{"compound": "GeSn2SiO8", "space_group": "Cmm2", "method": "GGA-PBEsol", "density ρ [g/cc]": 6.240, "average nearest-neighbor distance [angstrom]": 1.874, "a-axis length [angstrom]": 6.408, "length of lattice vector b [angstrom]": 6.423, "c lattice constant [angstrom]": 6.027, "average Ge-site bond length (6 nearest neighbors) [angstrom]": 1.918}
{"compound": "GaAl2P3", "space_group": "Cc", "method": "GGA-PBE", "density ρ [g/cc]": 2.873, "average nearest-neighbor distance [angstrom]": 2.383, "a-axis length [angstrom]": 6.744, "length of lattice vector b [angstrom]": 11.68, "c lattice constant [angstrom]": 6.744, "conventional unit-cell parameter β [°]": 109.5}
{"compound": "NaInGeF6", "space_group": "F-43m", "method": "GGA-PBEsol", "density ρ [g/cc]": 3.821, "average nearest-neighbor distance [angstrom]": 1.999, "a-axis length [angstrom]": 8.262, "average In-site bond length (12 nearest neighbors) [angstrom]": 2.931}
{"compound": "SbTaC2", "space_group": "P3m1", "method": "GGA-PBE", "density ρ [g/cc]": 7.883, "average nearest-neighbor distance [angstrom]": 2.150, "a-axis length [angstrom]": 3.578, "c lattice constant [angstrom]": 12.42, "Sb-site bond distance averaged over the first neighbor shell [angstrom]": 2.249}
{"compound": "Mg3CTe", "space_group": "Pm-3m", "system": "+1.6% (001) biaxial strain", "method": "GGA-PBEsol", "density ρ [g/cc]": 3.892, "average nearest-neighbor distance [angstrom]": 2.422, "smallest first-neighbour distance of tellurium [angstrom]": 3.164, "maximum distance from Te to its first-shell neighbors [angstrom]": 3.204, "out-of-plane strain ε⊥ for the (001) orientation [%]": -0.968}
{"compound": "RuNi4Si10", "space_group": "R-3m", "method": "GGA-PBEsol", "density ρ [g/cc]": 5.109, "average nearest-neighbor distance [angstrom]": 2.335, "a-axis length [angstrom]": 3.824, "c lattice constant [angstrom]": 47.49, "average Ru-site bond length (8 nearest neighbors) [angstrom]": 2.406}
{"compound": "BaPbZrNbO6", "space_group": "F-43m", "method": "GGA-PBEsol", "density ρ [g/cc]": 7.500, "average nearest-neighbor distance [angstrom]": 2.197, "a-axis length [angstrom]": 8.209, "average Pb-site bond length (12 nearest neighbors) [angstrom]": 2.903}
{"compound": "RuIr", "space_group": "R-3m", "method": "GGA-PBE", "density ρ [g/cc]": 17.29, "average nearest-neighbor distance [angstrom]": 2.710, "a-axis length [angstrom]": 2.710, "c lattice constant [angstrom]": 13.29, "minimum distance from Ru to any other atom [angstrom]": 2.710}
{"compound": "wurtzite LiF", "space_group": "P6_3mc", "method": "GGA-PBE", "density ρ [g/cc]": 2.086, "average nearest-neighbor distance [angstrom]": 1.885, "a-axis length [angstrom]": 3.122, "c lattice constant [angstrom]": 4.893, "average F-site bond length (4 nearest neighbors) [angstrom]": 1.887, "experiment": "LiF (Fm-3m): density = 2.638 g/cm³ (single crystal, 298 K)"}
{"compound": "Zr4CN3", "space_group": "Pm-3m", "system": "-3% biaxial strain in the (001) plane", "method": "GGA-PBEsol", "density ρ [g/cc]": 7.588, "average nearest-neighbor distance [angstrom]": 2.223, "smallest first-neighbour distance of nitrogen [angstrom]": 2.223, "maximum distance from N to its first-shell neighbors [angstrom]": 2.319, "out-of-plane strain ε⊥ for the (001) orientation [%]": 1.184}
{"compound": "β-Lu2Si2O7", "method": "GGA-PBEsol", "density ρ [g/cc]": 6.255, "average nearest-neighbor distance [angstrom]": 1.736, "a-axis length [angstrom]": 6.736, "length of lattice vector b [angstrom]": 8.820, "c lattice constant [angstrom]": 4.734, "conventional unit-cell parameter β [°]": 102.1, "experiment": "density = 6.23 g/cm³ (thortveitite type, monoclinic), a = 6.762, b = 8.835, c = 4.711 Å (293 K, X-ray diffraction, on the paper's own axes)"}
{"compound": "SrNi5", "space_group": "P6/mmm", "method": "GGA-PBEsol", "density ρ [g/cc]": 7.600, "average nearest-neighbor distance [angstrom]": 2.490, "a-axis length [angstrom]": 4.983, "c lattice constant [angstrom]": 3.873, "average Sr-site bond length (18 nearest neighbors) [angstrom]": 3.062}